Simulation summary

According to r²SCAN+rVV10, V2TeSe6 in C2/m, #12 has an electronic density of states near the Fermi level (within about 0.2 eV) of 0.435 states/eV per atom, a spin polarization near EF of 64.12 % and a largest on-site spin moment of 1.508 μB.

According to DFT-r2SCAN, the iron lead silicide Fe2PbSi in P4/mmm, #123 (remark: doubtful) has a lowest ω_opt(Γ) (< 0 if imaginary) of 43.00 1/cm.

According to DFT-r2SCAN, Au7Li intermetallic in I4/mmm, #139 has a theoretical density of 16.95 g/cm³, a mean nearest-neighbor separation of 2.850 Å, an a-axis lattice constant of 4.043 Å, a c-axis length of 16.60 Å and an average distance from the Li site to its 12 nearest neighbors of 2.850 Å.

At the DFT-r2SCAN level, Al5P2AsSb2 in Imm2, #44 shows a volume per atom of 24.3 A^3/atom.

According to PET-OMat-S (machine-learned potential), Sc2GeSe4 in C2/m, #12 has a volume per atom of 25.0 A^3/atom.

Measurements on unstrained MgSiP2 (chalcopyrite, I-42d) find a band gap of 2.34 eV (UV-vis-NIR transmittance). According to DD-PBE0, chalcopyrite MgSiP2 in I-42d (+1% uniaxial strain along [100]) has a computed min. direct gap of 1.872 eV and a median optical excitation energy of 5.317 eV.

At the PET-MAD-S 1.6 (machine-learned potential) level, RbICl6 in R-3m, #166 shows a ΔEf of -0.79 eV per atom.

At the GFN1-xTB (tight binding) level, Bi2Te3 in P-3m1 (+2% biaxial strain in the (0001) plane, other dimensions held) shows a ΔE vs. the undeformed cell of 6.512 meV per atom and an average of the two in-plane principal stresses (tension taken as positive) of 1.739 GPa.